Calculated properties

crystal; symmetry; case; functional; remark; result; experiment
monoclinic In₂GaN₃; C2/m; neutral In monovacancy (VIn), 24-atom supercell under +2.25% (101̄0) biaxial strain ({211} of the parent cubic lattice); LDA; -; calculated gap between filled and empty levels 0.000 eV; -
Sc2TiSiO7; Cm; -; HSE06; -; calculated band gap 5.88 eV; -
V6GaSi; Pm-3; Ge substituting for Si, 1 in 4; PBE; -; largest spin moment on one atom 0.173 μB; -
tetragonal ZrNbCN; P4/mmm; neutral Nb monovacancy (VNb), vs. pure elements, 32 atoms/cell; PBE; -; formation energy 2.75 eV; -
monoclinic MoTe₂; P2₁/m; nanosheet, 2-layer-thick film; LDA; -; work function 4.72 eV; MoTe2 (1T' (monoclinic), P21/m): work function 4.5 eV (film, UPS)
rhombohedral ordered Zr₀.₅Ti₀.₅N(101̄0) surface; R3̄m; film thickness 5.3 Å; LDA; -; work function 4.04 eV; -
cubic Al; Fm3̄m; -; r2SCAN; -; density of states within about 0.4 eV of the Fermi level 0.379 states/eV per atom; -
δ′-Ti₂N; -; neutral Ti self-interstitial (Tiᵢ), supercell size: 30 atoms; PBEsol; -; largest shift of a host atom 0.950 Å; -
tetragonal KNi₂Se₂(101) surface; I4/mmm; film thickness 7.4 Å; PBEsol; -; work function 3.89 eV; -
CsCl-type LiAg; Pm-3m; (110) surface, 9.0 Å film; revPBE; -; surface energy 0.64 J/m2; -
rhombohedral LiAgTa₂O₆; R3; neutral Ta monovacancy (VTa) (site 2 of 2), supercell size: 40 atoms; PBE; -; "net spin moment of the cell 1 μB; largest spin moment on one atom 0.438 μB"; -
chalcopyrite AgGaS₂(110) surface; -; film thickness 6.1 Å; rSCAN; -; ionization energy 6.30 eV; -
hexagonal Cu₃Sn; P6₃/mmc; Zn-for-Sn substitution (ZnSn), 1-in-6 replacement; r2SCAN; -; substitution energy -0.16 eV; -
triclinic LaB₂O₄Br; P1̄; -; r2SCAN; -; hole mass (harmonic mean over directions) 1.567 m_e; -
rhombohedral ordered MnSi₀.₇₅Ge₀.₂₅; R3; -; PBEsol; -; "density of states within about 0.4 eV of the Fermi level 0.777 states/eV per atom; largest spin moment on one atom 1.026 μB"; -
Bi2S2ICl; Pmn21; -; r2SCAN+D3(BJ); -; mean electron effective mass 0.43 m_e; -
InTe; P-6m2; sheet, 1 layer; PBE+D3(BJ); -; cleavage energy 0.31 J/m2; -
trigonal Sn₃Bi₂; P3̄m1; -; PW91; doubtful; density of states within about 0.2 eV of the Fermi level 0.446 states/eV per atom; -
cubic MnW₃; Fm3̄m; -; PBEsol; -; formation energy 0.12 eV/atom; -
tetragonal ordered In₀.₇₅Ga₀.₂₅P₀.₅As₀.₅; P4̄m2; Ge-for-Ga substitution (GeGa), 1-in-4 replacement; rev-vdW-DF2; doubtful: it includes the strain energy of another functional's geometry; substitution energy 1.02 eV; -
monoclinic Sc₂O₃(100) surface; C2/m; film thickness 16.9 Å; HSE06; -; ionization energy 7.55 eV; -
rhombohedral CdSnO₃; -; neutral Sn monovacancy (VSn), vs. pure elements, 30 atoms/cell; r2SCAN; doubtful: it includes the strain energy of another functional's geometry; formation energy 11.35 eV; -
rhombohedral GeBi₂Se₄; R3m; Li-for-Ge substitution (LiGe), 1-in-4 replacement; rev-vdW-DF2; -; "calculated widest gap near the Fermi level 0.286 eV; calculated gap between filled and empty levels 0.000 eV"; -
hexagonal Ni₂Si; P6̄2m; -; AM05; -; volume 10.5 Å³/atom; Ni2Si (P63/mmc): volume 10.51 Å³/atom (diffraction)
Sb4Se3Te3; C2/m; (010) surface, 8.3 Å film; PBEsol+D3(BJ); -; electron affinity 4.08 eV; -
Sb2SeTe2; Pm; (010) surface, 14.7 Å film; PBE; -; ionization energy 4.89 eV; -
4H-SnS₂; -; nanosheet, 2-layer-thick film; PBEsol+D3(BJ); -; electron affinity 5.24 eV; SnS2 (P-3m1): electron affinity 4.16 eV (single crystal, 300 K, slight surface contamination, possible band bending, XPS and IPES)
rhombohedral Ge₃C(112̄0) surface; R3m; film thickness 3.6 Å; r2SCAN; -; ionization energy 4.80 eV; -
trigonal GaAl₅N₆; P31m; -; LDA; -; "calculated widest gap near the Fermi level 3.883 eV; calculated gap between filled and empty levels 3.883 eV"; -
cubic Nb₆BiSb; Pm3̄; -; r2SCAN; -; "density of states within about 0.4 eV of the Fermi level 0.519 states/eV per atom; shear modulus (Hill average) 78.47 GPa; Young's modulus (Hill average) 204.7 GPa; energy of mixing from Nb3Sb and Nb3Bi in the Pm-3n structure 2.377 meV/atom; Poisson's ratio (Hill average) 0.304; longitudinal speed of sound in a polycrystal 5.330 km/s"; -
KY2AgO4; C2/m; -; PBEsol; -; "lattice constant a 11.78 Å; lattice constant b 3.429 Å; lattice constant c 5.964 Å; density 5.448 g/cm³; mean distance to the nearest neighbour 2.347 Å; β of the conventional cell 100.4 °"; -
trigonal ZrSn₃S₄Se₄; P3m1; Bi-for-S substitution (BiS) (site 1 of 4), 1-in-12 replacement; BLYP; doubtful: the moment doesn't fit the electron count, so bands are partly filled on this k-mesh; calculated gap between filled and empty levels 0.000 eV; -